| crystal | symmetry | method | volume per atom [Å³ per atom] | expt. |
|---|---|---|---|---|
| monoclinic K₅NiOTe₂ | P2₁, No. 4 | DFT (r2SCAN) | 34.1 | - |
| orthorhombic Ca₁₃Ni₂Zn₄ | Immm, No. 71 | DFT (r2SCAN) | 31.9 | - |
| tetragonal Nb₅IrB₂ | I4/mcm, No. 140 | DFT (PBE) | 14.7 | - |
| monoclinic Cu₄Mn₃O₈ | P2/m, No. 10 | DFT (r2SCAN) | 12.2 | - |
| monoclinic Sr(OH)₂·H₂O | Cm, No. 8 | r2SCAN+rVV10 | 8.7 | - |
| tetragonal cesium tetrachloromercurate | I4/mmm, No. 139 | r2SCAN+rVV10 | 34.0 | Cs2HgCl4 (Pnma): volume = 35.38 Å³/atom (diffraction) |
| U3As2P | P-3m1 | DFT (r2SCAN) | 24.6 | - |
| FeOCl | Imma | r2SCAN+rVV10 | 15.7 | FeOCl (Pmmn): volume = 16.47 Å³/atom (diffraction) |
| monoclinic RbAsSeS | Cm, No. 8 | rev-vdW-DF2 | 30.5 | - |
| cubic GdNi₄Au | F4̄3m, No. 216 | DFT (r2SCAN) | 14.0 | - |
| monoclinic CaBe₃F₈ | C2, No. 5 | hybrid DFT (HSE06) | 14.8 | - |
| tetragonal Tl₂EuF₈ | I4/mmm, No. 139 | r2SCAN+rVV10 | 15.0 | - |
| orthorhombic Mg₅Mn₂O₈ | Immm, No. 71 | PBE+U | 10.4 | - |
| monoclinic Li₃CuFe₂O₆ | C2/m, No. 12 | r2SCAN+U | 9.0 | - |
| Ca6La2O9 | P-31m | DFT (r2SCAN) | 15.6 | - |
| orthorhombic Li₅NdCu₂ | Cmcm, No. 63 | DFT (r2SCAN) | 19.4 | - |
| delta′-LiAl₃ | Pm3̄m, No. 221 | DFT (r2SCAN) | 16.0 | - |
| monoclinic RbFeTi₃O₈ | Cm, No. 8 | DFT (r2SCAN) | 14.1 | - |
| tetragonal NaCa₂Al₆ | I4₁/amd, No. 141 | DFT (r2SCAN) | 21.0 | - |
| rhombohedral PtSnI₆ | R3, No. 146 | DFT (PBE) | 43.3 | - |
| Cs2PdSe4 | I-42d | r2SCAN+rVV10 | 33.2 | - |
| rhombohedral BaCuF₄ | R3̄, No. 148 | DFT (PBE) | 16.7 | BaCuF4 (Cmc21): volume = 14.46 Å³/atom (diffraction) |
| Na3AlF6 | Immm | DFT (r2SCAN) | 12.3 | Na3AlF6 (P21/c): volume = 11.79 Å³/atom (295 K, diffraction) |
| orthorhombic Rb₂PdSe₂ | Immm, No. 71 | DFT (r2SCAN) | 29.6 | - |